First-principles data

| Crystal | Symmetry | experiment | Method | Result |
|---|---|---|---|---|
| CuGe2P3 | Cc | - | r2SCAN meta-GGA | mean electronic permittivity 15.90 |
| tetragonal perovskite KNbO3 | - | KNbO3 (Amm2): electronic permittivity = 4.69 | r2SCAN meta-GGA | mean electronic permittivity 5.07 |
| Cu2CrSe4 | P-42m | - | r2SCAN+rVV10 and r2SCAN | mean electronic permittivity 9.44 |
| Sr2HfZrO6 | Fm-3m | - | r2SCAN meta-GGA | mean electronic permittivity 4.14 |
| skutterudite CoSb3 | - | electronic permittivity = 25.6 (far-infrared reflectivity) | r2SCAN meta-GGA | mean electronic permittivity 26.54 |
| Tl2CdGeTe4 | I-42m | - | r2SCAN+rVV10 and r2SCAN | mean electronic permittivity 11.92 |
| Bi2WO6 | C2/m | - | r2SCAN meta-GGA | mean electronic permittivity 6.12 |
| HfGeTe4 | Cmc21 | - | r2SCAN meta-GGA | mean electronic permittivity 13.30; mean static permittivity 16.4; mean polar phonon 16 meV; mean phonon 15 meV |
| CdGaSbS | R3m | - | r2SCAN+rVV10 and r2SCAN | mean electronic permittivity 9.21 |
| CsAuSe3 | C2/c | - | r2SCAN meta-GGA | mean electronic permittivity 6.70; mean static permittivity 9.3; mean polar phonon 9 meV; mean phonon 13 meV |
| chalcopyrite ZnGeAs2 | - | - | r2SCAN meta-GGA | mean electronic permittivity 13.56 |
| HgGa4As4Se | R3m | - | r2SCAN+rVV10 and r2SCAN | mean electronic permittivity 11.77 |